Calculated properties

L21 Ni₂MnIn | PET-OMat-S (machine-learned potential) (remark: without LO-TO splitting) | top zone-centre optical mode 218 cm-1
zinc monoselenide (ZnSe), biaxially strained by +1.5% in the (001) plane | MACE-MPA-0 (machine-learned potential) (remark: without LO-TO splitting) | top zone-centre optical mode 188 cm-1; vs experimental value: unstrained ZnSe (zinc blende, F-43m): highest zone-centre phonon 205 cm⁻¹ (powder, 300 K, Raman scattering)
ordered Hf₀.₂₅Zr₀.₂₅Ti₀.₅O₂ (P422) | PBEsol (remark: without LO-TO splitting) | top zone-centre optical mode 746 cm-1
matlockite (PbFCl), pressure: 4 GPa | PBEsol (remark: without LO-TO splitting) | top zone-centre optical mode 307 cm-1